| Formula | Space group | Case | Theory | Remark | Result | expt. |
|---|---|---|---|---|---|---|
| RhLiF4 | Cmmm, no. 65 | uniaxially strained by -1.2% along [010] | PBEsol+DMFT | - | maximum dynamically screened moment of a d shell in the paramagnetic state 0.025 μB; maximum instantaneous local moment of a d shell 0.786 μB | - |
| Zr2V | P6/mmm, no. 191 | - | GGA-PBEsol | - | ΔE_f 0.28 eV per atom | - |
| Zr2TaIr | Cmmm | - | HSE06 | - | volume 18.9 A^3/atom | - |
| Nb3B4 | Immm, no. 71 | - | r²SCAN | - | density ρ 7.303 g/cm³; average nearest-neighbor distance 2.071 Å; a-axis lattice constant 3.145 Å; lattice parameter b 3.303 Å; c 14.09 Å; average Nb-site bond length (first coordination sphere) 2.439 Å | density = 7.3 g/cm³, a = 3.137, b = 3.305, c = 14.82 Å (diffraction, on the paper's own axes) |
| strontium metavanadate (SrV2O6) | C2/m, no. 12 | - | HSE06 | - | computed E_g 4.00 eV | - |
| YLaO2H2 | P-4m2, no. 115 | superlattice with a 1 + 1 repeat | GGA-PBEsol | - | incompressibility 121 GPa | - |
| stannite-type CoCu2GeSe4 | - | - | PBEsol+SOC | - | maximum spin magnetic moment on a single atom 1.780 μB; largest single-atom μ_orb (magnitude) 0.145 μB | - |
| VTaCO | P-6m2 | - | HSE06 | - | N(E) within ~0.2 eV of E_F 0.473 states/eV per atom; average band velocity magnitude at E_F 3.772 10⁵ m/s | - |
| GaZnSrBa | R3m, no. 160 | - | PBEsol+SOC | - | N(E) within ~0.2 eV of E_F 1.076 states/eV per atom; average band velocity magnitude at E_F 2.274 10⁵ m/s | - |
| Ga2In2P3As | R3m, no. 160 | - | GFN1-xTB (tight binding) | - | lowest optical-branch frequency at the BZ center (negative for an imaginary mode) 23.67 cm⁻¹ | - |
| PbInI2Br | Cm, no. 8 | lattice fixed to that of InSnI2Br | r²SCAN | - | average nearest-neighbor distance 3.106 Å; average Pb-site bond length (first coordination sphere) 3.128 Å | - |
| Al5P3BiSb | R3m, no. 160 | +1.8% shear, axes [1-100] and [0001] | PET-MAD-S 1.6 (machine-learned potential) | - | energy relative to the unstrained structure 0.680 meV atom⁻¹; shear stress τ 0.535 GPa | - |
| Cs3K3TeS2Se3 | R3 | - | HISS | doubtful | hole effective mass (harmonic mean over directions) 3.252 m_0 | - |
| Ti3MgN | Pm-3m, no. 221 | - | r²SCAN | - | a-axis lattice constant 4.178 Å; density ρ 4.141 g/cm³; average nearest-neighbor distance 2.262 Å | - |
| NiCoHfSi3 | R3m, no. 160 | 4 GPa | PET-OMat-S (machine-learned potential) | - | lowest optical-branch frequency at the BZ center (negative for an imaginary mode) 109.9 cm⁻¹ | - |
| Mn2SrAs2 | P-3m1, no. 164 | - | PET-OMat-S (machine-learned potential) | not the ground state | lowest optical-branch frequency at the BZ center (negative for an imaginary mode) 76.61 cm⁻¹ | - |
| IrAgCs2Cl6 | P-3m1, no. 164 | - | LDA | doubtful: it includes the strain energy of another functional's geometry | ΔE_f -1.28 eV per atom | - |
| ZrCaN2 | R-3m, no. 166 | - | HSE03 | - | volume 13.2 A^3/atom | - |
| molybdenum diarsenide (MoAs2) | P-6m2, no. 187 | lattice fixed to that of CrAs2 | BEEF-vdW | - | N(E) within ~0.2 eV of E_F 0.113 states/eV per atom | - |
| ZnSnBaSb2 | Cmc2_1, no. 36 | 1 GPa | r²SCAN | without LO-TO splitting | ω_max(Γ) 155 cm⁻¹ | - |
| ScNbO4 | C2/c | - | GGA-PBEsol | - | ΔE_f -3.17 eV per atom | - |
| Al5Ga2As5Sb2 | R3m, no. 160 | - | r²SCAN | - | m_e* 0.36 m_0 | - |
| TiHfNS | R3m, no. 160 | - | LDA | - | N(E) within ~0.2 eV of E_F 0.583 states/eV per atom; average band velocity magnitude at E_F 4.328 10⁵ m/s | - |
| Al3N2As | P3m1 | - | r²SCAN | - | N(E) within ~0.2 eV of E_F 0.162 states/eV per atom | - |
| AgZnPd4Ca4 | C2/m, no. 12 | - | LDA | doubtful: it includes the strain energy of another functional's geometry | mixing enthalpy with respect to Immm Ca2Pd2Zn and Immm Ca2Pd2Ag -5.982 meV atom⁻¹ | - |
| LiVOsGe | F-43m | on the lattice of LiVOsSi | HSE06 | - | computed E_g 0.88 eV | - |
| Al7Ag | Fmmm, no. 69 | - | PET-OMat-S (machine-learned potential) | - | ΔE_f 0.01 eV per atom | - |
| InKO2 | P6_3/mmc, no. 194 | +1% (11-20) biaxial strain | r²SCAN | - | a-axis lattice constant 3.325 Å; c 12.35 Å; density ρ 5.263 g/cm³; average nearest-neighbor distance 2.346 Å; shortest K–neighbor distance in the first coordination shell 2.725 Å; maximum distance from K to its first-shell neighbors 2.734 Å | - |
| HfMoZn4 | F-43m | - | r²SCAN | - | volume 14.7 A^3/atom | - |
| Ti6ZnSb2 | P-62m | - | PET-OMAD-S (machine-learned potential) | - | lowest optical-branch frequency at the BZ center (negative for an imaginary mode) 111.2 cm⁻¹ | - |
| TaNb2Rh3 | P4/mmm | - | r²SCAN | - | a-axis lattice constant 2.849 Å; c 11.55 Å; density ρ 11.96 g/cm³; average nearest-neighbor distance 2.776 Å | - |
| MgZn4S4Te | R3m | - | MACE-MPA-0 (machine-learned potential) | - | incompressibility 55 GPa | - |